How well do first-principles methods describe TbCu2In (Fm-3m)?

Volume. Experiment gives 18.10 Å³/atom (diffraction). Calculations give 17.64 Å³/atom with r2SCAN+rVV10, 17.91 Å³/atom with r²SCAN and 17.49 Å³/atom with GGA-PBEsol.